PBEsol run on orthorhombic Ge₂NiPt(010) surface (No. 26), 12.1 Å thick film finished: density of electronic states g(E) within roughly 0.2 eV on either side of the Fermi level = 0.524 states/eV per atom
PBEsol run on monoclinic ordered Mg₃SbP₀.₅As₀.₅ (No. 12) finished: average distance between P and its 6 nearest neighbours = 2.594 Å, average distance between Sb and its 6 nearest neighbours = 2.868 Å
PBE run on hexagonal NbS₂Se₂W (No. 187) (remark: doubtful) finished: density of electronic states g(E) within roughly 0.4 eV on either side of the Fermi level = 0.411 states/eV per atom
LDA+SOC run on β-tin monotelluride(001) surface, 15.7 Å thick film finished: work function = 4.25 eV; vs measured: work function = 5.64 eV (rock salt, (001) face, UPS He I)
LDA run on NaTl-type LiZn(111) surface (No. 227), 3.6 Å thick film finished: density of electronic states g(E) within roughly 0.2 eV on either side of the Fermi level = 0.499 states/eV per atom
LDA run on tetragonal magnesium monoxide (MgO) (No. 136) finished: lattice parameter along the a axis = 5.444 Å, unit-cell edge length c = 3.245 Å, volumetric mass density = 2.784 g cm⁻³, mean NN distance = 1.935 Å, average distance between O and its 4 nearest neighbours = 1.956 Å; vs measured: MgO (periclase, Fm-3m): density = 3.56 g/cm³ (synthetic)
HSE06@PBE run on molybdite (molybdic oxide), 2D slab, 2L finished: VBM depth below vacuum = 9.56 eV; vs measured: MoO3 (Pnma): ionisation energy = 9.5 eV
MACE-MPA-0 (machine-learned potential) run on trigonal ordered MoVSe₀.₅Te₃.₅ (No. 156), Vac_Te (q = 0) center (site 6 of 7), 36-site supercell, all Δμ = 0 relative to the elemental phases (remark: doubtful: it includes the strain energy of another functional's geometry) finished: E_form = 0.42 eV
PBEsol run on orthorhombic Ni₃Sb(100) surface (No. 59), 8.4 Å thick film finished: mean NN distance = 2.533 Å, film thickness t from the outermost nuclear positions = 6.627 Å, separation of the closest pair of atoms = 2.507 Å
PBEsol run on tetragonal ordered SrZr₀.₅Ti₀.₅O₃ (No. 99) finished: E_form = -3.28 eV atom⁻¹
SevenNet-l3i5 (machine-learned potential) run on monoclinic ordered Si₀.₅Ge₂.₅N₄ (No. 6), V_N (q = 0) center (site 7 of 8), 28-site supercell, all Δμ = 0 relative to the elemental phases finished: E_form = 2.51 eV
PET-OMat-S (machine-learned potential) run on trigonal Ge₂S₃Sc₂Se₂ (No. 156) (remark: doubtful: it includes the strain energy of another functional's geometry) finished: E_form = -1.04 eV atom⁻¹
PBE run on WMo4 (C2/m), (100) surface, 12.9 Å film finished: mean NN distance = 2.637 Å, film thickness t from the outermost nuclear positions = 11.26 Å, separation of the closest pair of atoms = 2.558 Å
LDA run on CdSnI3Br (Cm), sheet, 1 layer finished: cleavage energy Ecl = 0.19 J/m2
PBEsol run on hexagonal AsCl₂CsSr₂ (No. 187), Sr_Cs (q = 0) center, calculated in a cell of 24 atoms finished: mean outward NN displacement Δr around the defect = -0.360 Å, maximum atomic displacement in the host lattice = 0.365 Å
PBEsol run on 2H-silver cobaltite (No. 194) finished: computed lowest direct band-gap energy E_dir = 0.418 eV
PBE run on K4Ag2AsP (Amm2) finished: average distance between P and its 2 nearest neighbours = 2.457 Å
PBE run on TaNbC2 (R-3m), (010) surface, 6.3 Å film (remark: doubtful: it includes the strain energy of another functional's geometry) finished: surface energy per unit area = 3.27 J/m2
PET-OMAD-S (machine-learned potential) run on CuPt-ordered InGaSb2 (R3m), (11-20) surface, 6.8 Å film finished: surface energy per unit area = 0.45 J/m2
WC run on orthorhombic GaSeTeTl (No. 46) finished: atomic volume = 28.0 Å³/atom
r2SCAN run on tetragonal CoLuMnSi₂ (No. 119), Ti_Lu center, 1-in-5 replacement finished: density of electronic states g(E) within roughly 0.4 eV on either side of the Fermi level = 0.508 states/eV per atom, spin polarisation in the vicinity of the Fermi level = 25.36 %, M_tot per cell = 18.39 Bohr magnetons, highest spin moment of any atom = 2.935 Bohr magnetons
LDA run on InGaAlSb3 (Pmm2), Si substituting for Sb (site 4 of 6), 1 in 12 (remark: doubtful: it includes the strain energy of another functional's geometry) finished: substitutional energy = 1.11 eV
PBEsol run on monoclinic NiPtSi₂Ti₂(010) surface (No. 11), 5.6 Å thick film finished: work function = 4.58 eV
PET-OMAD-S (machine-learned potential) run on Zr3WRu2Si3 (Amm2) finished: atomic volume = 15.8 Å³/atom